Computed values

Crystal; Space group; Case; Method; Remark; Result; expt.
Fe₃Co₄Ni₂Si₃; P3̄m1; -; r2SCAN+rVV10; -; "density of states within about 0.4 eV of the Fermi energy 0.505 states/eV per atom; spin polarization near E_F -36.90 %; maximum atom-resolved spin moment 3.069 μB"; -
WIr₃O₈; R3̄; +2.4% (0001) biaxial strain, out-of-plane dimension fixed; GGA-PBEsol; -; "density of states within about 0.4 eV of the Fermi energy 0.321 states/eV per atom; E(ε) − E(0) 23.69 meV atom⁻¹; mean in-plane normal stress in the tension-positive convention 15.55 GPa"; -
TiNbO₄; Pmn2₁; -; GGA-PBE; doubtful; density of states within about 0.4 eV of the Fermi energy 0.463 states/eV per atom; -
AuCu₅Sn₆; P3̄m1; uniaxial strain ε = +1.5% along [0001]; AM05; -; "density of states within about 0.4 eV of the Fermi energy 0.321 states/eV per atom; E(ε) − E(0) 1.855 meV atom⁻¹; uniaxial tensile stress (negative in compression) 1.938 GPa"; -
RuCo₄Si₁₀; Immm; -0.75% biaxial strain parallel to (001); r²SCAN; -; density of states within about 0.4 eV of the Fermi energy 0.386 states/eV per atom; -
perovskite LaVO₃; Pnma; -; GGA-PBE; -; "density of states within about 0.4 eV of the Fermi energy 0.493 states/eV per atom; spin polarization near E_F 96.82 %; maximum atom-resolved spin moment 1.759 μB"; ordered moment = 1.3 μB (distorted perovskite, for V, neutron scattering)
NiO; -; sheet, on the lattice of SnO; LDA+U; -; "density of states within about 0.4 eV of the Fermi energy 0.481 states/eV per atom; spin polarization near E_F -49.87 %; maximum atom-resolved spin moment 1.257 μB"; -
ordered Zr₀.₂₅Ti₀.₇₅Si₂; Amm2; -; r²SCAN; -; density of states within about 0.4 eV of the Fermi energy 0.264 states/eV per atom; -
Ti6CN5; C2/m; -1.5% biaxial strain in the (001) plane; GGA-PBEsol; -; density of states within about 0.4 eV of the Fermi energy 0.368 states/eV per atom; -
Mg₂HgIn₂Ga; Pm; -; r²SCAN; -; density of states within about 0.4 eV of the Fermi energy 0.358 states/eV per atom; -
SnCdO₂; P4mm; under 3 GPa; GGA-PBEsol; doubtful: the average over energy may be far from the value at the Fermi level itself, and can even change the other way; density of states within about 0.4 eV of the Fermi energy 0.309 states/eV per atom; -
Co₃Ni₂Si₁₀; R3̄m; uniaxial strain ε = -3% along [11̄00]; DFT-LDA; -; density of states within about 0.4 eV of the Fermi energy 0.239 states/eV per atom; -
ZrNb₅CN₅; P4mm; uniaxial strain ε = +0.8% along [001]; GGA-PBEsol; -; "density of states within about 0.4 eV of the Fermi energy 0.451 states/eV per atom; uniaxial tensile stress (negative in compression) 3.992 GPa"; -
W₂Ta₂Se₇Te; P3m1; -; PBE+D3(BJ); -; density of states within about 0.4 eV of the Fermi energy 0.386 states/eV per atom; -
Cr₂MoO₉; P4/mmm; under 2.5 GPa; AM05; doubtful; density of states within about 0.4 eV of the Fermi energy 0.459 states/eV per atom; -
La₃Rh₂; R3̄; -; WC; -; density of states within about 0.4 eV of the Fermi energy 0.836 states/eV per atom; -
NbSi₅C₆; P3m1; -0.8% biaxial strain parallel to (0001); GFN1-xTB (tight binding); -; "density of states within about 0.4 eV of the Fermi energy 0.297 states/eV per atom; E(ε) − E(0) 1.981 meV atom⁻¹; mean in-plane normal stress in the tension-positive convention -3.501 GPa"; -
KW2O4; Fd-3m; at 3 GPa; GGA-PBE; -; density of states within about 0.4 eV of the Fermi energy 1.086 states/eV per atom; -
BaVO2S; Pmm2; spins alternating (010) planes; r2SCAN+rVV10; -; "density of states within about 0.4 eV of the Fermi energy 0.352 states/eV per atom; maximum atom-resolved spin moment 0.864 μB"; -
La₃YFe₄O₁₂; Im3̄m; using the La₃YAl₄O₁₂ cell parameters; DFT-LDA; -; "density of states within about 0.4 eV of the Fermi energy 0.515 states/eV per atom; spin polarization near E_F -66.41 %; maximum atom-resolved spin moment 2.129 μB"; -
MoSeTe; P2₁/m; -0.8% biaxial strain parallel to (001); DFT-LDA; -; density of states within about 0.4 eV of the Fermi energy 0.350 states/eV per atom; -
PdNi3GeSi; Pmma; -; WC; -; density of states within about 0.4 eV of the Fermi energy 0.578 states/eV per atom; -
Ta2HfMoSe8; P3m1; -; PBE+D3(BJ); -; density of states within about 0.4 eV of the Fermi energy 0.434 states/eV per atom; -
Zr4S3Se3Te2; Pm; -; PBE+D3(BJ); -; density of states within about 0.4 eV of the Fermi energy 0.210 states/eV per atom; -
Ta2N2PF; Pc; -; PBE+D3(BJ); -; density of states within about 0.4 eV of the Fermi energy 0.288 states/eV per atom; -
TiMo₃S₄Se₄; Pmm2; +3% biaxial strain parallel to (010); GFN1-xTB (tight binding); doubtful: it relaxed to a cell whose proportions differ from the given one's by over 8%; "density of states within about 0.4 eV of the Fermi energy 0.419 states/eV per atom; E(ε) − E(0) 6.062 meV atom⁻¹; mean in-plane normal stress in the tension-positive convention 4.167 GPa"; -
MoWAl₂N₄; P3m1; uniaxial strain ε = -0.75% along [0001]; GGA-PBE; -; density of states within about 0.4 eV of the Fermi energy 0.589 states/eV per atom; -
NbWHf₂O₈; Immm; -; GGA-PBE; -; density of states within about 0.4 eV of the Fermi energy 0.520 states/eV per atom; -
CuZnO₂; P3m1; +1.12% shear deformation between [11̄00] and [0001]; r²SCAN; -; "density of states within about 0.4 eV of the Fermi energy 0.684 states/eV per atom; E(ε) − E(0) 0.098 meV atom⁻¹; stress in shear 0.247 GPa"; -
ZrVP; Pnma; -1.5% (100) biaxial strain, out-of-plane dimension fixed; r²SCAN; -; "density of states within about 0.4 eV of the Fermi energy 0.444 states/eV per atom; E(ε) − E(0) 9.733 meV atom⁻¹; mean in-plane normal stress in the tension-positive convention -6.870 GPa"; -
PdAu; I4/mmm; -; GGA-PBEsol; doubtful: the average over energy may be far from the value at the Fermi level itself, and can even change the other way; density of states within about 0.4 eV of the Fermi energy 0.762 states/eV per atom; -
CoSi2; Cmce; -; GGA-PBE; -; density of states within about 0.4 eV of the Fermi energy 0.310 states/eV per atom; -